Computed values

Within DFT-LDA, scandium tantalate (Cmc21, orthorhombic) is found to have a calculated bandgap energy of 3.51 eV.

GaMn2CrN (P4/mmm, tetragonal) (P4/mmm configuration, 67% heteroatomic pairs) was studied in DFT-LDA, where its calculated bandgap energy equals 0.00 eV.

TiBiI (P3m1) (at 1 GPa) was studied in HSE, where its calculated bandgap energy equals 0.00 eV.

cubic tetranickel nitride ((110) in-plane biaxial strain of +0.5%) was studied in LDA (VWN), where its calculated bandgap energy equals 0.00 eV.

Within WC, ordered PbS0.5Se0.5 (P4/nmm, tetragonal) ((001) in-plane biaxial strain of +1.5%) (remark: doubtful: the result may owe much to the strain of another method's geometry) is found to have a calculated bandgap energy of 0.35 eV. Experiment gives unstrained PbS0.5Se0.5 (alloy, Fm-3m) a band gap of 0.33 eV (300 K).

Within GGA-PBEsol, ZnAg2Li4Ge (R3m, rhombohedral) (+1.5% axial strain in the [0001] direction) is found to have a calculated bandgap energy of 0.00 eV.

SnPtMgLi (F-43m, cubic) was studied in GGA-PBEsol, where its calculated bandgap energy equals 0.00 eV.

Within HSE, ordered Hg0.5Zn0.5S (P3m1, trigonal) is found to have a calculated bandgap energy of 1.06 eV.

Within GGA-PBEsol, Sn4CuAg11 (Fmm2, orthorhombic) ((010) in-plane biaxial strain of -1.5%) is found to have a calculated bandgap energy of 0.00 eV.

Within revPBE, SnHgN2 (R3m, rhombohedral) (+2.4% axial strain in the [11-20] direction) is found to have a calculated bandgap energy of 0.00 eV.

Within GGA-PBE, Cr2Ti4CN (P-3m1, trigonal) is found to have a calculated bandgap energy of 0.00 eV.

Within GGA-PBEsol, NbTiHf2O8 (Cm, monoclinic) is found to have a calculated bandgap energy of 0.00 eV.

Within GLLB-SC, hexagonal boron nitride (+3% axial strain in the [0001] direction) is found to have a calculated bandgap energy of 6.57 eV. In the lab, unstrained BN (hexagonal, P63/mmc) shows a band gap of 6.5 eV (approximate).

SnInAu6 (Pmm2, orthorhombic) (in the Cu6InSn lattice) was studied in GGA-PBE, where its calculated bandgap energy equals 0.00 eV.

sodium hydrogen sulfide (P21/m, monoclinic) was studied in GGA-PBE, where its calculated bandgap energy equals 3.28 eV.

Within HSE, MnY2Se4 (Fd-3m, cubic) is found to have a calculated bandgap energy of 1.64 eV.